Calculated properties

CoMg8 (P-62m)
functional: DFT (r2SCAN)
density: 2.287 g/cm³
mean distance to the nearest neighbour: 2.819 Å
lattice constant a: 8.216 Å
lattice constant c: 3.148 Å
mean distance from Mg to its 11 nearest neighbours: 3.068 Å

Ru$_{3}$Pd$_{4}$ intermetallic (C2/m)
functional: DFT (r2SCAN)
density: 12.11 g/cm³
mean distance to the nearest neighbour: 2.629 Å
lattice constant a: 8.658 Å
lattice constant b: 3.802 Å
lattice constant c: 6.129 Å
β of the conventional cell: 97.97 °

CuAuAg$_{3}$ intermetallic (C2/c)
functional: DFT (r2SCAN)
density: 11.92 g/cm³
mean distance to the nearest neighbour: 2.787 Å
lattice constant a: 4.960 Å
lattice constant b: 14.12 Å
lattice constant c: 4.966 Å
β of the conventional cell: 110.7 °

HfCl4 (P2/c)
functional: r2SCAN+D3(BJ)
density: 3.964 g/cm³
mean distance to the nearest neighbour: 2.368 Å
lattice constant a: 6.286 Å
lattice constant b: 7.318 Å
lattice constant c: 6.168 Å
β of the conventional cell: 109.0 °
experiment: density = 3.9 g/cm³, a = 6.327, b = 7.377, c = 6.2 Å (diffraction, on the paper's own axes)

CrFe$_{4}$Ir$_{4}$ intermetallic (I4/mmm)
functional: DFT (r2SCAN)
remark: doubtful: two programs disagree under PBEsol
density: 14.43 g/cm³
mean distance to the nearest neighbour: 2.642 Å

Fe$_{2}$Co$_{2}$Ni$_{3}$Au$_{5}$ intermetallic (Cm)
functional: DFT (PBEsol)
density: 14.30 g/cm³
mean distance to the nearest neighbour: 2.520 Å
lattice constant a: 7.126 Å
lattice constant b: 7.862 Å
lattice constant c: 6.029 Å
β of the conventional cell: 107.1 °

Sr8Sn6SiGe (Fmm2)
functional: DFT (r2SCAN)
density: 4.720 g/cm³
mean distance to the nearest neighbour: 3.129 Å
lattice constant a: 8.882 Å
lattice constant b: 10.06 Å
lattice constant c: 23.85 Å
mean distance from Si to its 2 nearest neighbours: 2.767 Å

Ca$_{4}$In$_{2}$Ga$_{2}$P$_{3}$N (I4mm)
functional: DFT (r2SCAN)
density: 3.825 g/cm³
mean distance to the nearest neighbour: 2.411 Å
lattice constant a: 5.665 Å
lattice constant c: 17.21 Å
mean distance from N to its nearest neighbour: 1.834 Å
mean distance from P to its nearest neighbour: 2.385 Å

Au$_{4}$In$_{4}$Te$_{7}$Se (Cm)
functional: hybrid DFT (HSE06)
density: 6.615 g/cm³
mean distance to the nearest neighbour: 2.606 Å
lattice constant a: 14.26 Å
lattice constant b: 8.833 Å
lattice constant c: 8.848 Å
β of the conventional cell: 90.43 °

HfCoNi$_{3}$Ga$_{3}$ intermetallic (I2$_{1}$2$_{1}$2$_{1}$)
functional: DFT (r2SCAN)
density: 10.14 g/cm³
mean distance to the nearest neighbour: 2.512 Å
lattice constant a: 5.834 Å
lattice constant b: 5.867 Å
lattice constant c: 11.92 Å
mean distance from Co to its 14 nearest neighbours: 2.715 Å

Cu$_{3}$AgHg$_{2}$Si$_{2}$Se$_{4}$Te$_{4}$ (C2)
functional: DFT (r2SCAN)
density: 6.260 g/cm³
mean distance to the nearest neighbour: 2.475 Å
lattice constant a: 8.451 Å
lattice constant b: 11.87 Å
lattice constant c: 8.371 Å
β of the conventional cell: 90.63 °

Mo2IrPt5 (Amm2)
functional: DFT (r2SCAN)
density: 18.62 g/cm³
mean distance to the nearest neighbour: 2.706 Å
lattice constant a: 4.586 Å
lattice constant b: 5.500 Å
lattice constant c: 9.615 Å
mean distance from Ir to its 12 nearest neighbours: 2.781 Å

PdCoNiAuIn$_{6}$ (Pm)
functional: DFT (r2SCAN)
density: 9.543 g/cm³
mean distance to the nearest neighbour: 2.705 Å
lattice constant a: 5.496 Å
lattice constant b: 4.503 Å
lattice constant c: 7.806 Å
β of the conventional cell: 90.92 °

KNiCl3 (C2/m)
functional: DFT (PBEsol)
density: 2.622 g/cm³
mean distance to the nearest neighbour: 2.384 Å
lattice constant a: 11.24 Å
lattice constant b: 9.180 Å
lattice constant c: 5.020 Å
β of the conventional cell: 93.25 °

calcium metagermanate (I4/mcm)
functional: hybrid DFT (HSE06)
density: 5.162 g/cm³
mean distance to the nearest neighbour: 1.990 Å
lattice constant a: 5.215 Å
lattice constant c: 7.604 Å
mean distance from Ge to its 6 nearest neighbours: 1.887 Å
experiment: CaGeO3 (perovskite, Pnma): density = 5.17 g/cm³

Ba6Au3Sb2As (Immm)
functional: hybrid DFT (HSE06)
density: 7.021 g/cm³
mean distance to the nearest neighbour: 3.490 Å
lattice constant a: 5.778 Å
lattice constant b: 8.186 Å
lattice constant c: 17.33 Å
mean distance from Sb to its 8 nearest neighbours: 3.578 Å

HgZn4Se2S2Te (Pm)
functional: DFT (PBEsol)
density: 5.811 g/cm³
mean distance to the nearest neighbour: 2.421 Å
lattice constant a: 6.933 Å
lattice constant b: 3.999 Å
lattice constant c: 16.91 Å
β of the conventional cell: 98.22 °

Ta$_{2}$CoNi$_{5}$Al$_{4}$ intermetallic (I4/mmm)
functional: DFT (r2SCAN)
density: 9.182 g/cm³
mean distance to the nearest neighbour: 2.484 Å
lattice constant a: 3.981 Å
lattice constant c: 18.77 Å
mean distance from Co to its 8 nearest neighbours: 2.460 Å
mean distance from Ni to its 8 nearest neighbours: 2.551 Å

NbMo$_{3}$Cu$_{2}$Al$_{6}$ intermetallic (P3m1)
functional: DFT (r2SCAN)
density: 6.511 g/cm³
mean distance to the nearest neighbour: 2.559 Å
lattice constant a: 5.051 Å
lattice constant c: 7.731 Å
mean distance from Nb to its 16 nearest neighbours: 2.937 Å
mean distance from Mo to its 16 nearest neighbours: 2.927 Å

Tl$_{2}$CSe$_{2}$S (Cc)
functional: DFT (r2SCAN)
density: 6.191 g/cm³
mean distance to the nearest neighbour: 2.244 Å
lattice constant c: 9.610 Å
β of the conventional cell: 117.6 °
mean distance from S to its nearest neighbour: 1.686 Å
mean distance from Se to its nearest neighbour: 1.879 Å

Sn2Si4GeC (Pm)
functional: DFT (r2SCAN)
density: 4.316 g/cm³
mean distance to the nearest neighbour: 2.205 Å
lattice constant a: 6.727 Å
lattice constant b: 3.900 Å
lattice constant c: 6.793 Å
β of the conventional cell: 110.3 °

Mg$_{4}$Nb$_{4}$Fe$_{3}$RuNi$_{4}$ (P-43m)
functional: DFT (r2SCAN)
density: 7.276 g/cm³
mean distance to the nearest neighbour: 2.604 Å
lattice constant a: 6.054 Å
mean distance from Ru to its 8 nearest neighbours: 2.649 Å
mean distance from Fe to its 8 nearest neighbours: 2.612 Å

zinc cadmium telluride ZnCd$_{2}$Te$_{3}$ (Cmc2$_{1}$)
functional: hybrid DFT (HSE06)
density: 5.631 g/cm³
mean distance to the nearest neighbour: 2.721 Å
lattice constant a: 13.60 Å
lattice constant b: 7.855 Å
lattice constant c: 7.429 Å
mean distance from Zn to its 4 nearest neighbours: 2.666 Å

TaV$_{3}$Mo$_{2}$Os$_{2}$ intermetallic (Pn-3m)
functional: DFT (r2SCAN)
density: 12.93 g/cm³
mean distance to the nearest neighbour: 2.664 Å
lattice constant a: 6.151 Å
mean distance from Ta to its 8 nearest neighbours: 2.664 Å
mean distance from V to its 8 nearest neighbours: 2.664 Å